DFT results

AgIO3 (silver iodate) in P6_3, no. 173
functional: PBE
elastic stiffness c33: 28.48 GPa
elastic stiffness c44: 0.33 GPa
highest zone-center phonon frequency of the computed cell: 715.5 cm⁻¹
isotropic Poisson ratio (VRH): 0.463

α-PbF2 in Pnma, (010) surface, 7.7 Å film
functional: RPBE
computed lowest direct band-gap energy E_dir: 4.434 eV
lab value: bulk PbF2 (Fm-3m): band gap 5.84 eV (298 K, reflectance)

magnesium zinc vanadium fluoride MgZnV2F10 in C2, no. 5
functional: PBEsol
net magnetic moment μ: 0.3 μB/atom

HgZn3S4 in Cm, (010) surface, 3.9 Å film
functional: LAK
remark: doubtful: it includes the strain energy of another functional's geometry
specific surface energy: 0.3 J/m²

niobium telluride Nb3Te4 in P6_3/m, no. 176
functional: PBEsol
E_f: -0.5 eV atom⁻¹

MoSTe in P-3m1, no. 164, 2D slab, 4 layers
functional: vdW-DF-cx
remark: doubtful: the gap is so narrow that the bands may be crossed or inverted
computed lowest direct band-gap energy E_dir: 1.335 eV

CuPt-ordered InGaSb2 in R3m, no. 160, (11-20)-oriented surface, 6.6 Å film
functional: LDA
work function: 4.8 eV

Mn2FeSSe2 in P3m1, no. 156, neutral manganese on the sulfur site, 24-atom cell, from the pure elements
functional: PBEsol
E_form: 1.7 eV